DFT results

* In3GaAsSb3 in Cm, -1.5% uniaxial strain along [100]: PBEsol ΔE vs. the undeformed cell 1.710 meV/atom, uniaxial stress (tension positive) -1.114 GPa
* SrTiRu2Si2 in No. 99: MACE-MPA-0 (machine-learned potential) polycrystalline shear modulus in the Voigt-Reuss-Hill approximation 27.82 GPa, modulus of elasticity (Hill average) 73.64 GPa, elastic tensor component C11 163.7 GPa, elastic tensor component C12 71.12 GPa, elastic tensor component C13 48.73 GPa, elastic tensor component C33 60.22 GPa
* Ge3TiO8 in No. 10, in the unit cell of Ge3HfO8: SCAN computed minimum direct band gap 1.525 eV
* ordered FeS0.5Te0.5 in No. 187: PBE formation energy 0.02 eV atom⁻¹
* ordered Mg0.75Zn0.25O in No. 221: r²SCAN volumetric mass density 4.475 g/cm^3, nearest-neighbor distance averaged over all atoms 2.109 angstrom, a-axis lattice constant 4.218 angstrom, average distance from the Zn site to its 6 nearest neighbors 2.109 angstrom
* rutile tin dioxide in No. 136, -0.8% equibiaxial strain in (001): HSE06@PBE computed band-gap energy 2.81 eV [measured: SnO2 (P42/mnm): band gap = 3.7 eV (n-type)]
* Ga4TeSe2S in P3m1, -3.6% biaxial strain in the (0001) plane: PET-MAD-S 1.6+D3(BJ) (machine-learned potential) lowest zone-center optical phonon frequency (negative if imaginary) 18.99 cm⁻¹
* Ag5AsBr2 in No. 166, under 1.5 GPa pressure: LDA density of states within about 0.2 eV of the Fermi energy 0.220 states/eV per atom
* ZB gallium arsenide, under uniaxial strain of -4.5% in the [111] direction: GW (G₀W₀@PBE) (remark: doubtful: the step to a band edge, which was taken from another method's bands, may not hold here) computed band-gap energy 0.21 eV [measured: unstrained GaAs (F-43m): band gap = 1.42 eV (296 K, photoluminescence peak)]
* YAlBN3 in No. 156: PET-OMAD-S (machine-learned potential) atomic volume 11.2 A^3/atom
* Fe7Sn4 in No. 187: PET-OMat-S (machine-learned potential) (remark: without LO-TO splitting) highest optical phonon frequency at Γ 257 cm⁻¹
* molybdenum(VI) oxide, two-dimensional crystal: PBEsol a-axis lattice constant 3.672 angstrom, b-axis length 3.853 angstrom, nearest-neighbor distance averaged over all atoms 1.760 angstrom, thickness between the outermost atoms 6.276 angstrom, d_min(Mo–first shell) 1.672 angstrom, longest Mo bond length in the first coordination shell 2.116 angstrom
* LiMn2S4 in No. 227: PBE (remark: doubtful) density of states within about 0.4 eV of the Fermi energy 0.474 states/eV per atom, spin polarization P close to the Fermi level -75.25 %
* Ba3AsPO8 in No. 160: PET-OMat-S (machine-learned potential) atomic volume 16.0 A^3/atom
* tantala in No. 65: PBE computed band-gap energy 2.16 eV [measured: Ta2O5 (phase not stated): band gap = 4.0 eV (approximate)]
* Nb4CN3 in No. 12, ordered variant in C2/m: PBE atomic volume 10.8 A^3/atom